Computed values

Calculations on wurtzite AlAs [P63mc] (on the lattice of GaAs) with DFT-r2SCAN yield a Debye temperature from elastic constants of 402.4 K. As measured, unstrained AlAs (sphalerite, F-43m) has a Debye temperature of 417 K.
Calculations on B1 Ga2 Sb3 [P3m1] with DFT-PBEsol yield a Debye temperature from elastic constants of 289.3 K.
With SevenNet-0 (machine-learned potential), we obtain for silver(I) selenide [I4/mmm] (remark: doubtful) a Debye temperature from elastic constants of 82.74 K. Experiment gives Ag2Se (P212121) a Debye temperature of 141 K (298 K).
Calculations on lanthanum titanium tantalum oxide (LaTi2TaO8) [I-4m2] with DFT-PBE yield a Debye temperature from elastic constants of 431.9 K.
With MACE-MPA-0 (machine-learned potential), we obtain for palladium(II) sulfide [P63mc] (remark: doubtful: it relaxed to a cell whose proportions differ from the given one's by over 8%) a Debye temperature from elastic constants of 124.5 K.
With PBE+U+D3, we obtain for Au1 Cu3 O1 S1 [R3m] (remark: doubtful: it relaxed to a cell whose proportions differ from the given one's by over 8%) a Debye temperature from elastic constants of 108.3 K.
With GFN1-xTB (tight binding), we obtain for gallium aluminum nitride (Ga5AlN6) [Cm] a Debye temperature from elastic constants of 458.8 K.
Calculations on Ga5AlNAs5 [Pm] with GFN1-xTB (tight binding) yield a Debye temperature from elastic constants of 295.2 K.
Calculations on B1 Ga7 N8 [Pm] with GFN1-xTB (tight binding) yield a Debye temperature from elastic constants of 491.1 K.
Calculations on Heusler Co2MnGa [Fm-3m] with DFT-PBEsol yield a Debye temperature from elastic constants of 486.0 K. Measurements on it find a Debye temperature of 360 K (L21 full Heusler, single crystal, calorimetric, specific heat).
With DFT (LDA), we obtain for S2 Te1 Zn3 [P3m1] a Debye temperature from elastic constants of 286.7 K.
With DFT-PBEsol, we obtain for scandium indium aluminum oxide (Sc2InAlO6) [R3] a Debye temperature from elastic constants of 608.9 K.